Calculated properties

* C8H6N2O2S4 (P-1): HSE06+D3(BJ) calculated electronic band gap 1.8 eV
* cubic Zn7Pd (Fm-3m): GGA-PBEsol mean atomic volume 14 Å³ per atom
* tetragonal AgCo2Hf2 (P4/mbm): r²SCAN average DOS within approximately ±0.2 eV of the Fermi level 0.749 states/eV per atom, modulus of rigidity (Hill average) 63.62 GPa, Young's modulus E in the Hill approximation 168.0 GPa, single-crystal elastic constant C11 220.7 GPa, single-crystal elastic constant C12 122.0 GPa, single-crystal elastic constant C13 121.6 GPa
* monoclinic NbInS3 (P21/m), using the AuNbS3 cell parameters: DFT-LDA average DOS within approximately ±0.2 eV of the Fermi level 0.319 states/eV per atom
* monoclinic Sr2Ge3S8 (C2/m): HSE (remark: doubtful) hole effective mass (harmonic mean over directions) 1.032 mₑ
* tetragonal Co4VHf3 (P4/mmm), -2% biaxial strain parallel to (001): GGA-PBEsol (001) out-of-plane strain 3.319 %
* Mg2AlSi2 (Immm), -0.8% uniaxial strain along [010]: CHGNet 0.3.0 (machine-learned potential) mean atomic volume 19 Å³ per atom
* tetragonal Ag4TeF2 (I4/mmm): SevenNet-l3i5+D3(BJ) (machine-learned potential) heat of formation -0.3 eV/atom
* rhombohedral C6H18Cr2N12 (R-3), pressure: 2 GPa: DFT-LDA magnetic moment 0.2 μB/atom
* rhombohedral CeRbS2 (R-3m), +4.5% shear deformation between [11-20] and [0001]: GGA-PBEsol calculated electronic band gap 0.0 eV
* orthorhombic GaZn2Pd4Mg (Amm2): GGA-PBEsol (remark: doubtful: it relaxed to a cell whose proportions differ from the given one's by over 8%) mean atomic volume 14 Å³ per atom
* monoclinic Cr3HfC2N2 (C2/m): PBEsol+DMFT max. long-lived d moment (PM state) 0.491 μ_B, instantaneous d-shell moment (maximum over sites) 1.957 μ_B, ratio of the quasiparticle effective mass to the band mass 1.550
* monoclinic Nb2Ta2Ti2C3 (C2/m), -0.75% biaxial strain parallel to (001): SevenNet-0 (machine-learned potential) elastic strain energy 1.654 meV/atom, average of the two in-plane principal stresses (tension taken as positive) -2.551 GPa
* TaPtSi (P-62m): r²SCAN bulk modulus K 239 GPa
* rhombohedral InPd3NiGd (R3m): GGA-PBEsol length of lattice vector a 5.316 angstrom, c-axis lattice parameter 12.32 angstrom, density 10.74 g/cm^3, average nearest-neighbour interatomic distance 2.690 angstrom
* Sn2ZrPbO6 (P4mm): HSE12 calculated minimum direct band gap 3.632 eV
* orthorhombic TaFePb2O6 (Pmm2), uniaxial strain ε = +1% along [001]: HSE (remark: not the ground state) magnetic moment 0.5 μB/atom
* GeSb2Se2Te2 (R-3m): DFT-LDA heat of formation 0.0 eV/atom
* Ti4Se3Te5, sheet, on the lattice of Zr4Se3Te5: GGA-PBEsol average DOS within approximately ±0.2 eV of the Fermi level 0.446 states/eV per atom
* orthorhombic SnMg2SiN4 (Aem2): r²SCAN energy relative to the I-42m ordering 19.12 meV/atom
* monoclinic S2As2O9 (P21/c): rVV10 m_e* 1.27 mₑ
* tetragonal InCo4Sc5 (P4/mmm): GGA-PBEsol bulk modulus K 109 GPa
* tetragonal MnCdOS (P4/nmm): GGA-PBEsol (remark: not the ground state) calculated electronic band gap 0.0 eV
* monoclinic Nb2FeS6 (Cm), Cm-type order, 67% pairs of dissimilar atoms: PBEsol+DMFT max. long-lived d moment (PM state) 0.055 μ_B, instantaneous d-shell moment (maximum over sites) 1.699 μ_B
* tetragonal Tl2AgMnTe4 (I-42m): GGA-PBEsol (remark: without LO-TO splitting) ω_max(Γ) 210 cm-1
* In2PdAu3Sn3 (P3m1): r2SCAN+rVV10 average DOS within approximately ±0.2 eV of the Fermi level 0.337 states/eV per atom
* hexagonal AlRu3YSb (P-6m2): GGA-PBEsol mean atomic volume 18 Å³ per atom
* rhombohedral GeSn3S7Se (R3m): MACE-MPA-0 (machine-learned potential) (remark: without LO-TO splitting) ω_max(Γ) 311 cm-1
* rhombohedral SiCl3 (R-3), +2.25% shear deformation between [1-100] and [11-20]: r2SCAN+D3(BJ) calculated electronic band gap 5.5 eV
* rhombohedral H4MnBi3NS6 (R3): PBEsol+DMFT max. long-lived d moment (PM state) 4.824 μ_B, instantaneous d-shell moment (maximum over sites) 4.842 μ_B
* orthorhombic WBa2O5 (Pnma), +0.5% biaxial strain parallel to (001): GGA-PBEsol elastic strain energy 0.252 meV/atom, average of the two in-plane principal stresses (tension taken as positive) 0.771 GPa
* VIr3 (Pm-3m), at 2 GPa: BEEF-vdW mean atomic volume 14 Å³ per atom; vs experimental value: VIr3 (Pm-3m) at ambient pressure: volume 13.83 Å³/atom (diffraction)